TiSO5 [Pnma], [010] axis strained uniaxially by +2% | DFT (PBEsol) | V/N 14 Å^3/atom [experiment: unstrained TiSO5 (Pnma): volume = 12.95 Å³/atom (298 K, diffraction)]
WSO6 [P4mm] | DFT (PBE) | V/N 13 Å^3/atom
CoFeB2 [Pmn21], (010) biaxial strain, ε = -1.5% | MACE-MPA-0 (machine-learned potential) | V/N 8 Å^3/atom
ordered PbS0.5Se0.5 [P4/mmm], (110) biaxial strain, ε = +1.2% | DFT-LDA | V/N 27 Å^3/atom